Computed values

PET-OMAD-S (machine-learned potential) predicts that SrZrPd2 (P4/mmm) has an atomic volume of 21.3 Å³ per atom.
GGA-PBEsol predicts that hexagonal Sn2PbSi (P-6m2, No. 187) (-2% strain applied along the [0001] axis) has an atomic volume of 31.7 Å³ per atom.
GGA-PBEsol gives tetragonal InAl2Sb3 (I-4m2, No. 119) an atomic volume of 30.8 Å³ per atom.
PET-MAD-S 1.6 (machine-learned potential) predicts that orthorhombic ordered W2Al0.25Ga0.75 (Immm, No. 71) has an atomic volume of 15.4 Å³ per atom.
PET-OMat-S (machine-learned potential) gives monoclinic Co2InGe2 (C2/m, No. 12) an atomic volume of 15.6 Å³ per atom.
rVV10 predicts that trigonal HfSn4Se10 (P-3m1, No. 164) has an atomic volume of 26.9 Å³ per atom.
HSE gives monoclinic Mg2CdSnTe4 (P2/m, No. 10) an atomic volume of 28.1 Å³ per atom.
rigid-ion Morse (force field) gives B1 barium oxide an atomic volume of 20.8 Å³ per atom.
HISS gives orthorhombic Mo5RuAgAl (Pmm2, No. 25) an atomic volume of 15.0 Å³ per atom.
PET-MAD-S 1.6 (machine-learned potential) predicts that orthorhombic NbVN2 (Pmm2, No. 25) (3/3 superlattice) has an atomic volume of 9.8 Å³ per atom.
r²SCAN gives orthorhombic BaGa2SeSTe2 (Ama2, No. 40) an atomic volume of 32.4 Å³ per atom.
HSE predicts that Sc3InAlN5 (Imm2) has an atomic volume of 11.0 Å³ per atom.
r²SCAN+SOC gives tetragonal TiIrRhPb (I-4m2, No. 119) an atomic volume of 16.2 Å³ per atom.
r²SCAN gives monoclinic InGaS2Se (Cm, No. 8) (+0.75% (001) biaxial strain) an atomic volume of 25.5 Å³ per atom.
MS0 gives orthorhombic LaAu2Si2 (Fmmm, No. 69) an atomic volume of 19.1 Å³ per atom. As measured, LaAu2Si2 (I4/mmm) has a volume of 19.15 Å³/atom (diffraction).
r²SCAN gives rhombohedral barium hexafluorosilicate (R-3m, No. 166) (+1% strain applied along the [0001] axis) an atomic volume of 13.1 Å³ per atom. Measurements on unstrained BaSiF6 (R-3m) find a volume of 13.08 Å³/atom (diffraction).
GGA-PBEsol gives orthorhombic Li4CuNBrCl (Imm2, No. 44) an atomic volume of 16.0 Å³ per atom.
r²SCAN predicts that rhombohedral Ca2Rh3Al (R-3m, No. 166) has an atomic volume of 17.7 Å³ per atom.
HISS gives rock salt indium arsenide (Fm-3m, No. 225) an atomic volume of 22.5 Å³ per atom. In experiments on InAs (F-43m), the volume is 27.79 Å³/atom (diffraction).
r²SCAN predicts that ZrPtGe (P-62m) has an atomic volume of 17.2 Å³ per atom. In the lab, ZrPtGe (Pnma) shows a volume of 16.91 Å³/atom (295 K, diffraction).
r²SCAN gives monoclinic NaAg3Br3I (Cm, No. 8) an atomic volume of 32.7 Å³ per atom.
WC predicts that cubic Mg3Y (Pm-3m, No. 221) has an atomic volume of 24.8 Å³ per atom.
PBEsol+D3(BJ) predicts that monoclinic ordered Cs1.5K0.5AuAs (Pm, No. 6) has an atomic volume of 31.2 Å³ per atom.
r²SCAN predicts that tetragonal Zr2CuGe (P4/mmm, No. 123) has an atomic volume of 17.9 Å³ per atom.